## WS8Cl6 (space group #2)
r2SCAN+rVV10 results
volume: 25.1 Å³ per atom
lab value: volume 25.84 Å³/atom (diffraction)

## Ba3As2O6 (space group #2)
r2SCAN results
elastic constant (C24): -3.5 GPa
elastic constant (C25): -1.2 GPa
elastic constant (C26): 1.5 GPa
elastic constant (C34): -5.2 GPa
elastic constant (C35): -0.5 GPa
elastic constant (C36): -1.1 GPa

## intermetallic Cu3Ag (space group #194)
r2SCAN results
nearest neighbours (Cu–Cu): 2.54 Å
nearest neighbours (Cu–Ag): 2.65 Å

## CrIr2Pd (space group R-3m)
r2SCAN results
sizes of spin moments (with spin-orbit coupling, Cr): 2.34 μB